DFT results

Formula & Symmetry & Theory & Cell volume per atom [A^3/atom] & measured \\
\hline
SrFeAgP & P4/nmm & r2SCAN & 20.9 & - \\
CaPd4Al6 & P-6m2 & r2SCAN & 16.8 & - \\
MgCrP2O7 & P-1 & r2SCAN+U & 11.0 & - \\
Cu3AuIn & Imma & r2SCAN & 14.7 & - \\
La4PtSeS2 & P2/m & r2SCAN+rVV10 & 26.7 & - \\
Hf2PdGa2 & P4/mbm & r2SCAN & 17.5 & - \\
MgCuAgAu & P4/nmm & r2SCAN & 15.9 & - \\
Na2LaIrO6 & P21/c & r2SCAN & 13.5 & - \\
Cs2AgBr7 & I4/mmm & r2SCAN+rVV10 & 34.4 & - \\
TbErNCl3 & C2/m & r2SCAN+rVV10 & 21.9 & - \\
WRhPt2 & I-4m2 & r2SCAN & 14.8 & - \\
La3Au2Sn4 & C2/m & r2SCAN & 28.2 & - \\
Fe4RuIr3 & I4/mmm & r2SCAN & 13.2 & - \\
Cs4AuI3 & Cmmm & r2SCAN+rVV10 & 53.9 & - \\
Hf2RuPt5 & Pbam & r2SCAN & 15.8 & - \\
MoMnB2 & Amm2 & r2SCAN & 9.6 & - \\
AcCuGa6 & P4/mmm & r2SCAN & 19.2 & - \\
Ti2Pd3Zn & P4mm & r2SCAN & 15.1 & - \\
KGaP2O7 & P21/c & r2SCAN & 12.9 & - \\
Ca4Rh3 & C2/c & r2SCAN & 24.5 & - \\
Cu5Si2S7 & C2 & r2SCAN & 17.4 & Cu5Si2S7 (Cc): volume 17.54 Å³/atom (diffraction) \\
Tl3PaPu2Te6 & C2/m & r2SCAN+rVV10 & 35.6 & - \\
Fe3Pd3Pt2 & Cmmm & r2SCAN & 14.2 & - \\
Ag5CuS3 & C2/m & r2SCAN & 19.9 & - \\